First-principles data

We ran DFT (r2SCAN) on BaMg<sub>2</sub>Si<sub>2</sub>O<sub>7</sub> (C2/c) and found that its lattice constant a is 7.244 Å, its lattice constant b is 12.69 Å, its lattice constant c is 13.75 Å, its density is 3.721 g/cm³, its mean distance to the nearest neighbour is 1.771 Å and its β of the conventional cell is 90.24 °. In experiments on BaMg2Si2O7 (C2/c), a = 7.246, b = 12.714, c = 13.748 Å (on the paper's own axes).